Calculated properties

At the LDA level, Ga4N3As [Cm] shows a heat of formation of -0.4 eV per atom.
According to PET-OMat-S (machine-learned potential), NbV3C4 [Pm-3m] has an incompressibility of 271 GPa.
According to r2SCAN, CoNbSi2 [P4/mmm] has an electronic DOS in a window of about ±0.2 eV centered on the Fermi energy of 0.650 states/eV per atom and a Fermi-surface average of vF of 2.807 10⁵ m/s.
According to PBE, ilmenite-type lithium tantalate (remark: doubtful: it includes the strain energy of another functional's geometry) has a heat of formation of -2.8 eV per atom. Measurements on LiTaO3 (hexagonal, R3c) find a formation enthalpy of -1419.2 kJ/mol (298 K).
According to PBE+D3(BJ), PtSnS4 [P-3m1] (+0.75% biaxial strain in the (0001) plane) has a lattice parameter a of 3.643 angstrom, a lattice parameter c of 10.50 angstrom, a mass per unit volume of 6.080 g/cc, an average nearest-neighbor distance ⟨dNN⟩ of 2.492 angstrom, a minimum first-shell coordination distance d_min of Sn of 2.574 angstrom and a maximum distance from Sn to its first-shell neighbors of 2.574 angstrom.
At the MACE-MPA-0 (machine-learned potential) level, CrWSb2 [P-6m2] (remark: not the ground state; doubtful: it relaxed to a cell whose proportions differ from the given one's by over 8%) shows a lowest optical phonon frequency at Γ (imaginary shown as negative) of 133.3 cm^-1.
At the HSE06 level, InCuC2O6 [R-3] (+2.25% biaxial strain in the (0001) plane) shows a calculated smallest direct gap of 2.096 eV.
According to PET-MAD-S 1.6 (machine-learned potential), InGaAsSb [Pmm2] has a volume per atom of 29 Å^3/atom.
According to rigid-ion Morse (force field), ordered Zr0.5Ti0.5O2 [Pmma] has a volume per atom of 13 Å^3/atom.
According to PBEsol, PbCdSe2 [P4mm] (at 1 GPa) has an electronic DOS in a window of about ±0.2 eV centered on the Fermi energy of 0.175 states/eV per atom and a Fermi-surface average of vF of 5.488 10⁵ m/s.
According to HSE06, MoSeS [P-3m1] (+3.6% biaxial strain in the (0001) plane, other dimensions held) has a calculated smallest direct gap of 1.790 eV.
According to PBEsol, an ultrathin sheet of Sb4SSe3Te2 has an electron affinity (EA) of 4.8 eV.
At the PBE level, ordered Sn0.125Si0.875 [P-43m] (on the lattice of GeSi7) shows an incompressibility of 102 GPa.
According to PET-OMat-S (machine-learned potential), Ni2Co2SiGe [P3m1] has an elastic constant C44 of 47.13 GPa.
According to PBE, tin dioxide [P21/c] (on the lattice of ZrO2) has an average nearest-neighbor distance ⟨dNN⟩ of 2.076 angstrom and a ⟨dNN⟩ (Sn site, 7-fold coordination) of 2.180 angstrom.
According to LDA, cubic strontium titanate [Pm-3m] (+2% uniaxial strain along [110], other dimensions held) has a calculated smallest direct gap of 2.075 eV. Experiment gives unstrained SrTiO3 (perovskite, Pm-3m) a smallest direct gap of 3.75 eV (ellipsometry).
At the PBE+D4 level, InAl2N3 [Cmc21] (-1.5% biaxial strain in the (001) plane) shows a calculated band gap Eg of 2.3 eV.
According to PBE, anatase hafnium oxide has a calculated band gap Eg of 4.5 eV. When HfO2 (phase not stated) is measured, the band gap is 5.8 eV.
At the HSE06@PBE level, vacancy-ordered double perovskite cesium tin(IV) iodide (-1% uniaxial strain along [111]) shows a calculated smallest direct gap of 0.944 eV.
According to SevenNet-l3i5 (machine-learned potential), SnPbBa2O6 [P4/mmm] (+0.5% biaxial strain in the (001) plane) has a volume per atom of 16 Å^3/atom.
According to PBE+D3(BJ), SnIn [P63/mmc] (+1% biaxial strain in the (11-20) plane, other dimensions held) has a lowest optical phonon frequency at Γ (imaginary shown as negative) of 69.37 cm^-1.
At the WC level, GaAlAsSb [P3m1] (-1.6% uniaxial strain along [0001]) (remark: doubtful: the gap is so narrow that the bands may be crossed or inverted) shows a calculated smallest direct gap of 0.124 eV.
According to TPSS, Sn5Si6 [C2/c] has an electronic DOS in a window of about ±0.4 eV centered on the Fermi energy of 0.464 states/eV per atom.
According to PET-OMAD-S (machine-learned potential), PbCdTi2 [P4/mmm] has a volume per atom of 19 Å^3/atom.
According to LDA, B20 cobalt monosilicide [P213] has a volume per atom of 10 Å^3/atom.
According to PBE+D2, Mo2SeTe3 [P3m1] has an average electron effective mass of 0.47 m_0.
At the PET-MAD-S 1.6 (machine-learned potential) level, AgNaBr2 [P3m1] shows a Voigt–Reuss–Hill shear modulus of 12.06 GPa, an E_VRH of 32.07 GPa, an elastic constant C11 of 48.26 GPa, an elastic constant C12 of 22.75 GPa, an elastic constant C13 of 24.55 GPa and an elastic constant C33 of 42.66 GPa.
According to PBEsol, iron monoboride [Pnma] (+0.5% uniaxial strain along [001]) has a volume per atom of 8 Å^3/atom. As measured, unstrained FeB (Pnma) has a volume of 8.23 Å³/atom (300 K, diffraction).
At the optB86b-vdW level, an ultrathin sheet of Bi3SbTe6 (+2% uniaxial strain along a shortest lattice vector) shows a VBM depth below vacuum of 5.5 eV.
According to PBE, LuFe5Al7 [Imm2] has a lattice parameter a of 5.002 angstrom, a b of 8.614 angstrom and a lattice parameter c of 8.601 angstrom.
At the PBE level, MgMn4S6 [R-3] (-2.4% biaxial strain in the (0001) plane) shows a calculated band gap Eg of 0.0 eV.
At the MACE-MPA-0+D3(BJ) (machine-learned potential) level, ordered W0.5Mo0.5S2 [P-6m2] shows a volume per atom of 18 Å^3/atom.